Simulation summary

compound  symmetry  system  theory  remark  result  observed
LiSbO₃  Pnna  -  r2SCAN  -  B0 116 GPa  -
ScCo  Pm-3m  -  linear response in LDA  -  Stoner factor (maximum value) 0.88  -
AlCaNaH₆  F4̄3m  -  r2SCAN  -  formation energy ΔEcp relative to the most competing phases 20 meV/atom  -
Mo₂LiS₄  I4₁22  -  r2SCAN  -  calculated band gap 0.00 eV  -
RaBaNH  R-3m  -  G0W0 with spin-orbit coupling  -  calculated band gap 1.84 eV  -
ScNa₃Br₆  C2  -  HSE06  -  calculated band gap 4.69 eV  -
Cs₂SF₆  P3̄m1  -  HSE06  -  calculated band gap 4.95 eV  -
M'-TaLuO₄  P2/c  -  r2SCAN  -  calculated band gap 4.63 eV  -
NaTaO2  P63/mmc  -  HSE06  -  calculated smallest direct band-gap energy Eg,dir 2.38 eV  -
ThAsTe  I4/mmm  -  r²SCAN+rVV10  -  magnetic moment 0.00 μB/atom  -
Rb₂P₃  Fmmm  -  r²SCAN+rVV10  -  mean atomic volume 31.2 A^3/atom  volume = 31.77 Å³/atom (diffraction)
KIO3  Cm  -  r2SCAN  -  calculated band gap 3.36 eV  KIO3 (P1): optical gap = 4.02 eV (single crystal, 298 K, optical absorption edge)
MnNiLi₃O₅  C2/m  -  r²SCAN+U  -  heat of formation -1.91 eV/atom  -
ZrSc  Pm3̄m  -  r2SCAN  the magnetic order is undecided  site magnetic moment (max.) 0.37 Bohr magnetons; spontaneous magnetization 0.00 T; spin polarization ratio at the Fermi energy (absolute value) 0.0 %; FM stabilisation energy against the most favourable competing order -3 meV per magnetic atom  -
Nb₅Si₃C  P6₃/mcm  -  PBEsol  -  direction-averaged CLTE (PBEsol, full QHA, T = 300 K) 6.4 ppm/°C; PBEsol percentage of the other modes' thermal expansion cancelled at room temperature by phonons that stiffen on expansion 0.0 %  -
Ca₄F₇  Immm  -  HSE06  -  calculated band gap 1.60 eV  -
CuHf₅Sb₃  P6₃/mcm  -  PBEsol, Reuss's bound at 300 K  -  Reuss-averaged bulk modulus at room temperature (PBEsol) 129.7 GPa  -
Sn₂SiN₄  Fd3̄m  -  HSE06  -  calculated smallest direct band-gap energy Eg,dir 2.93 eV; crystal density 6.78 g/cm3; formation energy ΔEcp relative to the most competing phases 406 meV/atom  -
OsV₃Zr₂  R3̄m  -  r2SCAN  -  crystal density 8.81 g/cm3; formation energy ΔEcp relative to the most competing phases -56 meV/atom; E_coh 5.93 eV/atom; total density of states (TDOS) at EF 0.92 per eV per atom  -
ZnSrAsF  P4/nmm  temperature: 300  Boltzmann equation in PET-MAD, on a structure that the potential relaxed and DFT didn't  -  average κL at room temperature (MLIP, BTE) 3.99 W/m-K; MLIP-BTE lattice thermal conductivity κL in the best-conducting direction at room temperature 4.67 W/m-K; phonon thermal conductivity κph in the direction where it is lowest, from the Boltzmann equation with an ML potential at room temperature 2.62 W/m-K; ratio of κL along the most conductive direction to that along the least conductive at room temperature (Boltzmann transport, ML interatomic potential) 1.78; mean lattice contribution to the thermal conductivity at room temperature with all elements monoisotopic (Boltzmann equation, machine-learnt potential) 4.01 W/m-K; mean frequency-normalised phonon linewidth at room temperature from MLIP-based Boltzmann transport 2.5 %  -
BeZnSe₂  I4̄2d  -  HSE06  -  magnetic moment 0.00 μB/atom  -
Pd2In3Pb  Pmma  -  a learned potential, at 300 K with vibrations, on a structure that the potential relaxed and DFT didn't  -  volume at room temperature from a machine-learned potential including vibrational effects 22.26 A^3/atom  -
HgCuSeBr  Pmma  -  r²SCAN+D4  -  minimum splitting between the top two valence bands near the VBM 0.00 eV; mh* along the lightest direction 0.93 m_0; mh* along the heaviest direction 28.28 m_0; vertical energy spacing from the valence band edge to the next band below 0.15 eV; in-plane m*e,max/m*e,min 2.3; minimum in-plane me* 0.25 m_0  -
NiCu₂Li₄O₅  C2/m  -  harmonic phonons (r²SCAN, with PBEsol+U's Born charges)  -  r2SCAN wavenumber of the lowest Γ-point optical phonon (negative when imaginary) 76 1/cm; highest optical phonon frequency at the Gamma point calculated with r2SCAN without LO/TO splitting 671 1/cm; lowest wavenumber of the cell-doubling phonons calculated with r2SCAN (negative if imaginary) 39 1/cm; phonon ω_min (r2SCAN, negative if imaginary, else 0) 0 1/cm; highest lattice vibrational frequency from the r2SCAN meta-GGA 767 1/cm; centre of gravity of the r²SCAN vibrational density of states 388 1/cm  -
TaErO₄  I4₁/amd  -  HSE06  4f levels left out  calculated smallest direct band-gap energy Eg,dir 6.05 eV  -
MnMo₆  R3̄  -  r2SCAN  -  mean atomic volume 15.3 A^3/atom  -
AuAgS  Cmcm  -  r2SCAN  -  heat of formation -0.12 eV/atom  -
Cu5AuS4  P-4  -  r2SCAN  -  crystal density 6.62 g/cm3; E_coh 3.65 eV/atom; total density of states (TDOS) at EF 0.836 per eV per atom  -
ScRh3H4  Pm-3m  -  r2SCAN  -  heat of formation -0.38 eV/atom  -
HgLi₂Br₄  Pmn2₁  -  r²SCAN, of the electrons alone, at long wavelengths  -  birefringence δ 0.020; refractive index (RI) 1.841  -
NbTi₂P₂H₂  R3̄m  -  r2SCAN  -  heat of formation -0.86 eV/atom  -
PbHfO3  Ima2  -  r2SCAN  without LO-TO splitting  ω_max(Γ) 804 1/cm  -